Calculated properties

KCdGeAs2 (space group P-1) by DFT-r2SCAN => electronic permittivity by r2SCAN 9.01
monoclinic AgIn3Sb2Te2 (space group C2) by r2SCAN+rVV10 => density 5.77 g/cm³, energy above competing phases 33 meV/atom, cohesive energy 2.93 eV/atom
tetragonal Li2VSiO5 (space group P4/nmm) by r2SCAN+U => largest atomic moment 0.71 μB, magnetisation 0.00 T, lead of parallel spins over the best other order -1 meV per magnetic atom; vs experimental value: ordered moment 0.63 μB (for V, 1.44 K, neutron powder diffraction)
orthorhombic YPdGa (space group Pnma) by DFT-r2SCAN => shear modulus 28 GPa, Young's modulus 77 GPa
triclinic Rb2Mg(H2P2O7)2·2H2O (space group P-1) by DFT-HSE06 => calculated band gap 7.43 eV
monoclinic YTi4N6 (space group C2) by DFT-r2SCAN => volume 11.2 Å³/atom
zincblende ZnS (space group F-43m) by the RPA on formation and cohesion (on r2SCAN's orbitals) => formation energy by the RPA -1.03 eV per atom, cohesive energy by the RPA 2.95 eV per atom; vs experimental value: formation enthalpy -203 kJ/mol (zinc blende, 298 K), cohesive energy 609 kJ/mol (zinc blende)
rhombohedral CuGeAsTe (space group R3m) by r2SCAN+rVV10 => net moment 0.00 μB/atom